First-principles data

Calculations on K$_2$MnVCl$_6$ (Fm-3m) with r2SCAN+U yield a net moment of 0.8 μB per atom.
Calculations on Re$_2$BeB$_2$ (Cmmm) with DFT (r2SCAN) yield an energy of formation of -0.2 eV per atom.
With DFT (r2SCAN), we obtain for KRh(PO$_4$)$_2$ (C2/m) a largest atomic moment of 0.70 μB, a magnetisation of 0.00 T and a lead of parallel spins over the best other order of -44 meV per magnetic atom.
Calculations on aluminum fluoride (Cmmm) with DFT (r2SCAN) yield a volume of 12 Å³ per atom. Experimentally, AlF3 (R-3c) has a volume of 10.90 Å³/atom (diffraction).
Calculations on HgSeS$_2$ (C2/c) with DFT (r2SCAN) yield a mass that the first step takes up as O2 of 9.3 %.
With DFT (PBE), we obtain for SnF$_3$ (Fm-3m) a density of 3.42 g/cm³, an energy above competing phases of -42 meV/atom and a cohesive energy of 4.08 eV/atom.
With DFT (r2SCAN), we obtain for V$_2$O$_4$·H$_2$O (Fmm2) (bands: r2scan) a width of the frontier d band of 1.60 eV, a strongest hopping in the frontier d bands of 0.164 eV, a dimensions in which the strong hoppings join the ions of 2 and a spread of the frontier d orbitals' levels of 0.00 eV.
With DFT (PBE), we obtain for Ir$_6$Ga$_2$B (I4/m) a volume of 14 Å³ per atom.
With r2SCAN+rVV10, we obtain for Ba$_2$CuO$_2$I$_2$ (P2$_1$/m) a computed least direct gap of 1.20 eV.
Calculations on NiGaF6 (P-1) (element: Ni) with PBEsol+U+V yield a mean U by linear response of 8.95 eV, a mean V to the ligands by linear response of 1.36 eV and a d share of the valence-band top by PBEsol+U+V of 4 %.
Calculations on SrAl2P2 (P63/mmc) with hybrid DFT (HSE06) yield a net moment of 0.0 μB per atom.
Calculations on Na$_3$FeO$_2$ (P4$_2$/mnm) with DFT (r2SCAN) yield a computed band gap of 2.1 eV.